DFT results

HfCrRuAl (F-43m, cubic) (spins tetrahedral) was studied in DFT-PBEsol, where its maximum local spin moment equals 2.463 μ_B, its energy relative to the ferromagnetically initialized state equals 167.5 meV per Cr atom and its DOS within ~0.4 eV of E$_{F}$ equals 0.565 states/eV per atom.
Within DFT-HSE06, CoC$_{4}$N$_{2}$H$_{4}$Br$_{2}$ (Cmmm, orthorhombic) is found to have a maximum local spin moment of 0.911 μ_B.
Experimentally, La2CoPtO6 (monoclinic double perovskite, P21/c) has an ordered moment of 2.8 μB (for Co, 12 K, neutron powder diffraction). La$_{2}$CoPtO$_{6}$ (P2$_{1}$/c, monoclinic) (spins alternating (001) planes) was studied in DFT-PBEsol, where its maximum local spin moment equals 2.370 μ_B and its total energy with respect to the ferromagnetically initialised solution equals 8.08 meV per Co atom.
Fe$_{2}$Cr$_{3}$O$_{12}$ (P2$_{1}$/c, monoclinic) was studied in HISS (remark: not the ground state), where its maximum local spin moment equals 4.236 μ_B.
Within DFT-r2SCAN, a two-dimensional crystal of AmOCl (americium(III) oxychloride) is found to have a maximum local spin moment of 5.411 μ_B.
Fe$_{2}$P$_{2}$O$_{7}$ (iron(II) diphosphate) (P2$_{1}$/c, monoclinic) was studied in AM05, where its maximum local spin moment equals 3.624 μ_B.
SrCuMn$_{2}$F$_{8}$ (Cmmm, orthorhombic) (on the lattice of SrCuFe2F8) was studied in DFT-r2SCAN (remark: doubtful), where its maximum local spin moment equals 4.513 μ_B.
SrCuCrS$_{3}$ (P2$_{1}$/m, monoclinic) (spins parallel) was studied in WC, where its maximum local spin moment equals 2.596 μ_B.
In the lab, KMnCl3 (orthorhombic, Pnma) shows an ordered moment of 3.78 μB (for Mn, 1.4 K). cubic potassium manganese trichloride was studied in SCAN+rVV10, where its maximum local spin moment equals 4.469 μ_B.
Within CAM-B3LYP, Gd2S2Te (P-3m1) (on the lattice of Ac2S2Te) is found to have a maximum local spin moment of 6.876 μ_B.
ErPtO$_{2}$ (R-3m, rhombohedral) (on the lattice of ErNiO2) was studied in DFT-PBEsol, where its maximum local spin moment equals 2.788 μ_B.
Na2UF6 (P321) was studied in DFT-r2SCAN, where its maximum local spin moment equals 1.688 μ_B.